Computed values

compound, space group, case, functional, remark, result, measured
tetragonal Pt5InSi, "P4/mmm, No. 123", -, r2SCAN, -, shear elastic modulus 75 GPa; elastic modulus (E) 202 GPa, -
β-GaSe, P63/mmc, -, r2SCAN+rVV10, -, density ρ 5.02 g cm⁻³; E_hull (compound itself excluded from the hull) -90 meV/atom; cohesive energy 3.54 eV atom⁻¹, density 5.03 g/cm³ (hexagonal)
tetragonal Tm2CuAl, "P4/mmm, No. 123", -, r2SCAN, 4f levels left out, theoretical band gap Eg 0.0 eV, -
monoclinic Y3Ni2, "C2/m, No. 12", -, r2SCAN, -, shear elastic modulus 24 GPa; elastic modulus (E) 64 GPa, -
triclinic ordered Cd0.25Zn0.75InGeN3, "P1, No. 1", -, r2SCAN, -, V/N 13 Å³ per atom, -
α-PbO2-type GeO2, -, -, r2SCANh, -, total magnetic moment per atom 0.0 μB per atom, -
orthorhombic MgV2O3, "Immm, No. 71", -, HSE06, -, site magnetic moment (max.) 2.18 μ_B; μ_0M_s 0.00 T; energy change from FM to the most stable non-FM ordering -291 meV per magnetic atom, -
monoclinic Ir2Ga(100) surface, "P2/m, No. 10", -, r2SCAN, -, E_surf 1.7 J m-2, -
hexagonal Pt3GaSi4, "P6_3/mmc, No. 194", -, r2SCAN, -, density ρ 9.86 g cm⁻³; E_hull (compound itself excluded from the hull) 1 meV/atom; cohesive energy 5.39 eV atom⁻¹; density of states at the Fermi level 0.26 per eV per atom, -
tetragonal YC2, I4/mmm, -, r2SCAN, -, density ρ 4.49 g cm⁻³; E_hull (compound itself excluded from the hull) 53 meV/atom; cohesive energy 6.81 eV atom⁻¹; density of states at the Fermi level 0.25 per eV per atom, "density 4.528 g/cm³ (CaC2 type), cohesive energy 6.81 eV per atom (tetragonal, atomization energy from thermochemical data at 298 K)"
ScGaO3, P63cm, -, a fit to the RPA's screening (on r2SCAN's bands), -, inverse range of the dielectric screening 1.45 Å⁻¹, -
rhombohedral Al7Ge2, "R-3m, No. 166", -, r2SCAN, -, formation enthalpy 0.1 eV atom⁻¹, -
rhombohedral La3ScO6, "R-3, No. 148", -, "HSE06 (on a learned potential's structures, which DFT didn't relax again where its forces were small, with any size correction from that potential's own relaxations, and in HSE06's lattice)", here with no correction for the supercell's size, Em(V_O) along the lowest-barrier path (HSE06) 0.70 eV, -
monoclinic Ag2HgGeS4, "Pc, No. 7", -, r2SCAN, -, ε_elec from r2SCAN 7.23, -
cubic Cs4Na2La2H3F9, "Pm-3m, No. 221", -, r2SCAN, -, total magnetic moment per atom 0.0 μB per atom, -
monoclinic Pd5Bi, "C2/m, No. 12", -, r2SCAN, -, formation enthalpy -0.2 eV atom⁻¹, -
Ni2VPb, I4/mmm, -, r2SCAN, -, formation enthalpy 0.0 eV atom⁻¹, -
orthorhombic ZnAl2SiN4, "Pmn2_1, No. 31", Va_{N} center, the study of a defect in DD-RSH-CAM (with r2SCAN's lattice and size correction), -, anion-vacancy donor transition level below EC calculated with DD-RSH-CAM 1.41 eV; defect acceptor level above the VBM (DD-RSH-CAM) 4.98 eV; DD-RSH-CAM energy separation between the deepest defect level and the nearer of the VBM and CBM 1.54 eV, -
tetragonal Pd8AuAl, "P4/m, No. 83", -, r2SCAN, -, density ρ 11.90 g cm⁻³; E_hull (compound itself excluded from the hull) 0 meV/atom; cohesive energy 4.28 eV atom⁻¹; density of states at the Fermi level 0.95 per eV per atom, -
monoclinic KSc3In2Se6, "C2/m, No. 12", -, r2SCAN+rVV10, -, theoretical band gap Eg 0.6 eV, -
rhombohedral Na3Sc8Zr3S16, "R3m, No. 160", -, PBEsol, -, formation enthalpy -1.9 eV atom⁻¹, -
orthorhombic MgRhIn2, "Cmcm, No. 63", -, r2SCAN, -, total magnetic moment per atom 0.0 μB per atom, -
trigonal Al3GeSe2, "P31m, No. 157", -, r2SCAN, -, formation enthalpy -0.5 eV atom⁻¹, -
orthorhombic Al2VO4, "Imma, No. 74", -, r2SCAN+U, -, density ρ 4.12 g cm⁻³; E_hull (compound itself excluded from the hull) 37 meV/atom, -
orthorhombic LiFeIr3Al, "Amm2, No. 38", -, r2SCAN, -, density ρ 14.26 g cm⁻³; E_hull (compound itself excluded from the hull) 70 meV/atom; cohesive energy 5.66 eV atom⁻¹; density of states at the Fermi level 0.30 per eV per atom, -
Sr2Ir3O9, Cmcm, (010) surface, r2SCAN, -, "molecular H2 adsorption energy (DFT, r2SCAN) -0.17 eV", -
tetragonal Zr3Co39Ga38, "P4/m, No. 83", -, r2SCAN, -, K0 174 GPa, -
orthorhombic GeSe, "Pnma, No. 62", -, HSE06, -, theoretical band gap Eg 0.4 eV, "GeSe (orthorhombic, Pnma): band gap 1.14 eV (single crystal)"
RbCuZnTe2, Cm, no spin, r2SCAN, -, density ρ 5.47 g cm⁻³; cohesive energy 2.78 eV atom⁻¹, -
Ca2MgTeO6, P-1, -, HSE06, -, theoretical band gap Eg 4.9 eV, -
cubic Zn2InCl5, "Fd-3m, No. 227", -, HSE06, -, theoretical band gap Eg 4.1 eV, -
orthorhombic Li7BiTe2, "Immm, No. 71", -, r2SCAN+rVV10, -, total magnetic moment per atom 0.0 μB per atom, -